According to GGA-PBEsol, monoclinic Sc₂SbS (C2/m) has a cell volume per atom of 20.4 Å³ per atom.
According to GGA-PBEsol, hexagonal SrPdSb (P6₃/mmc) has a cell volume per atom of 26.5 Å³ per atom.
According to r²SCAN, tetragonal ordered Ge₀.₃₇₅Si₀.₆₂₅ (I4̄2m) has a cell volume per atom of 21.0 Å³ per atom.
At the MACE-MPA-0 (machine-learned potential) level, hexagonal Y₂AgAuTe (P6̄m2) (at 1.5 gigapascals) shows a cell volume per atom of 26.3 Å³ per atom.
At the PET-OMAD-S (machine-learned potential) level, monoclinic ordered AlSb₀.₄As₀.₆ (Cm) shows a cell volume per atom of 25.2 Å³ per atom.
According to DFT-LDA, WRh (P4/mmm) has a cell volume per atom of 14.2 Å³ per atom.
According to PET-MAD-S 1.6 (machine-learned potential), RbAuTe (P63/mmc) has a cell volume per atom of 33.8 Å³ per atom. Experimentally, it has a volume of 32.81 Å³/atom (diffraction).
According to GGA-PBEsol, rhombohedral In₅Ga₂As₇ (R3m) has a cell volume per atom of 26.6 Å³ per atom.
According to PET-OMAD-S (machine-learned potential), fluorite-type PtSn2 (Fm-3m) (-1% biaxial strain in the (111) plane) has a cell volume per atom of 22.3 Å³ per atom. Experiment gives unstrained PtSn2 (Fm-3m) a volume of 22.19 Å³/atom (diffraction).
According to MS2, hexagonal BaO (P6₃/mmc) has a cell volume per atom of 24.5 Å³ per atom.
At the HSE level, orthorhombic TiZrGe₂Si₂ (F222) shows a cell volume per atom of 16.0 Å³ per atom.
At the PET-OMat-S (machine-learned potential) level, trigonal In₂AlN₃ (P3̄m1) (at 9 gigapascals) shows a cell volume per atom of 11.0 Å³ per atom.